Computed values

[PET-OMat-S (machine-learned potential)] Nb₃TaC₂N₂ (space group Cm, no. 8): shear modulus (Hill average) = 66.39 GPa, Young's modulus (Hill average) = 181.9 GPa
[GGA-PBE] Ti₃ZrO₈ (space group P2/m, no. 10), (100) in-plane biaxial strain of -1.5% (remark: doubtful): electron effective mass = 0.97 m_e
[r2SCAN meta-GGA] Mg₃Sb₂P₄ (space group P4̄3m, no. 215), (001) in-plane biaxial strain of +3.6%: volume = 26.3 Å³/atom
[GGA-PBE] Nb₂HfPb₃O₉ (space group Cmmm, no. 65), (001) in-plane biaxial strain of -2.4%: volume = 13.5 Å³/atom
[PBE+D3(BJ)] W₂Se₃Te (space group P3m1, no. 156), +2% (0001) biaxial strain, out-of-plane dimension fixed: hole mass (harmonic mean over directions) = 0.857 m_e, energy relative to the unstrained cell = 10.74 meV/atom, mean in-plane stress, positive in tension = 4.022 GPa
[GGA-PBEsol] WPb₂TeO₈ (space group I4̄, no. 82): volume = 14.8 Å³/atom
[HSE06@PBE] GeSiO₄ (space group Fmmm, no. 69): calculated smallest direct gap = 6.100 eV
[DFT-LDA] In2Ga2SbAs3 (space group R3m) (remark: doubtful: it includes the strain energy of another functional's geometry): formation energy = -0.14 eV/atom
[GGA-PBE] WMo3N4 (space group P2/m), +2% uniaxial strain along [010]: volume = 10.2 Å³/atom
[PET-OMat-S (machine-learned potential)] cubic Ca₂Ge: volume = 31.2 Å³/atom [experiment: Ca2Ge (P63mc): volume = 31.39 Å³/atom (diffraction)]
[PET-MAD-S 1.6+D3(BJ) (machine-learned potential)] TaInAs₂I₂ (space group Pm, no. 6), at a pressure of 1 GPa: volume = 27.1 Å³/atom
[PBE+D3(BJ)] tsumoite (BiTe), (0001) in-plane biaxial strain of +2.4%: strain normal to the (0001) plane = -2.668 %
[r2SCAN meta-GGA] zinc-blende MoN: formation energy = -0.12 eV/atom [experiment: MoN (phase not stated): formation enthalpy = -17 kcal/mol, or -0.369 eV/atom]
[vdW-DF] Pd₂Ni₂Co (space group R3m, no. 160): calculated band gap = 0.00 eV
[r2SCAN meta-GGA] LuV4Ag3O12 (space group C2/m): largest spin moment on one atom = 0.820 μB
[PBE+D3(BJ)] ZrPt3Se8 (space group P2/m), at 6 GPa: density of states within about 0.4 eV of the Fermi level = 0.298 states/eV per atom
[PET-OMat-S (machine-learned potential)] SnV₂GeH₂ (space group Pmm2, no. 25): bulk modulus = 125 GPa
[MACE-MPA-0 (machine-learned potential)] Zr₃Hf₃N₄O₆ (space group Cm, no. 8): formation energy = -2.79 eV/atom
[GGA-PBEsol] CsO₃Cl (space group P2₁/m, no. 11): formation energy = -0.86 eV/atom [experiment: CsO3Cl (R3m): formation enthalpy = -94.6 kcal/mol (298 K)]
[r2SCAN meta-GGA] Li2TlSe2 (space group I4/mmm): density = 5.646 g/cm³, mean distance to the nearest neighbour = 2.752 Å, lattice constant a = 4.424 Å, lattice constant c = 11.31 Å, mean distance from the Li site to its 8 nearest neighbours = 2.849 Å
[GGA-PBE] AlN (space group F4̄3m, no. 216): calculated band gap = 3.29 eV [experiment: band gap = 5.34 eV (zinc blende, indirect)]
[PBE+U] Sr3MoCrO7 (space group I4mm): lattice constant a = 4.013 Å, lattice constant c = 20.45 Å
[SevenNet-0 (machine-learned potential)] NbTi₂ZrO₈ (space group P1̄, no. 2): shear modulus (Hill average) = 76.98 GPa, Young's modulus (Hill average) = 204.2 GPa
[rSCAN] ZrSn2PtSe8 (space group C2/m) (remark: doubtful: it includes the strain energy of another functional's geometry): formation energy = -0.66 eV/atom
[GGA-PBE] NiLiO₂ (space group P4/mmm, no. 123), (110) in-plane biaxial strain of +0.75%: magnetic moment = 0.04 μB/atom
[GGA-PBE] NbHfN₂ (space group P4/mmm, no. 123): bulk modulus = 286 GPa
[rev-vdW-DF2] SnO₂ (space group P6₂22, no. 180) (remark: doubtful): hole mass (harmonic mean over directions) = 6.057 m_e
[GGA-PBE] Ga₆Fe₆Tb (space group Immm, no. 71): volume = 14.3 Å³/atom
[GGA-PBEsol] GaCuO₂ (space group P6₃/mmc, no. 194), lattice fixed to that of CuInO₂: mean distance to the nearest neighbour = 1.959 Å, mean distance from the Ga site to its 6 nearest neighbours = 2.147 Å
[GGA-PBE] K9Fe2Sn2 (space group Cmcm): volume = 44.4 Å³/atom
[GGA-PBE] A15 Nb3Pt (space group Pm-3n), +3% biaxial strain in the (111) plane, other dimensions held: density of states within about 0.2 eV of the Fermi level = 1.305 states/eV per atom
[revPBE] cubic TiSrO₃: energy relative to the P63/mmc structure = -36.10 meV/atom